First-principles data

[MACE-MPA-0 (machine-learned potential)] AgGa2Se4 (P-42m), neutral O interstitial, 28-atom cell, from the pure elements: formation energy E_f = -1.41 eV
[GAM] Ba2Zn2PAsO (Cm), (010) surface, 6.1 Å film: conduction band minimum below the vacuum level = 2.88 eV
[DFT-LDA] InNH5OF4 (P-1), neutral F vacancy (site 4 of 4), 24-atom cell (remark: doubtful: the moment doesn't fit the electron count, so bands are partly filled on this k-mesh): total spin magnetic moment of the cell = 0.710 Bohr magnetons, maximum spin magnetic moment on a single atom = 0.077 Bohr magnetons
[r2SCAN meta-GGA] Ba2IrPdIn4 (Amm2), (010) surface, 9.0 Å film: specific surface energy = 0.86 J m⁻²
[HSE06 hybrid DFT] V3Ti3W2Si8 (Pmm2), Mn replacing W (Mn_W) (next to 6 Si, 2 Ti and 4 W), 1 out of 4 (remark: doubtful: it relaxed to a cell whose proportions differ from the given one's by over 8%): average DOS within approximately ±0.4 eV of the Fermi level = 0.391 states/eV per atom
[DFT (PBEsol)] SnCoHf2 (P21/m): average DOS within approximately ±0.2 eV of the Fermi level = 0.850 states/eV per atom
[MACE-MPA-0+D3(BJ) (machine-learned potential)] Pb2BiLa3Sn2O12 (R3): formation energy from the elements = -2.35 eV per atom
[PBEsol+SOC] NpLi2Na2O5 (Cm): net spin moment = 0.08 μ_B/atom
[AM05] HgTl2Br4 (C2/m) (remark: doubtful: it relaxed to a cell whose proportions differ from the given one's by over 8%): atomic volume = 33.6 Å^3/atom
[DFT (PBEsol)] AlAg (P4/mmm): atomic volume = 16.4 Å^3/atom; vs observed: AlAg (R-3m): volume 17.18 Å³/atom (diffraction)
[DFT (PBEsol)] TaTi2Sb (P42/mmc), neutral Ti antisite on the Sb site (TiSb), 32-atom simulation cell: average DOS within approximately ±0.4 eV of the Fermi level = 1.250 states/eV per atom
[MS0] TaFeSr2O6 (Fm-3m), neutral interstitial H atom (H_i), pure-element reservoirs, 30-atom supercell (remark: not the ground state; doubtful: it includes the strain energy of another functional's geometry): formation energy E_f = 3.37 eV
[MS2] Sr2SbBr (R-3m), Sn substituting for Sb, 1 in 7: total spin magnetic moment of the cell = 1 Bohr magnetons, maximum spin magnetic moment on a single atom = 0.284 Bohr magnetons
[MVS] Rh2Ta (Cmmm): average DOS within approximately ±0.2 eV of the Fermi level = 0.454 states/eV per atom
[DFT (PBEsol)] GaSc3O (Pm-3m), neutral O vacancy (VO), 40-atom simulation cell: average DOS within approximately ±0.4 eV of the Fermi level = 0.678 states/eV per atom
[DFT (PBEsol)] MgMn2F6 (R-3), (0001) surface, 5.1 Å film: net spin moment = 1.11 μ_B/atom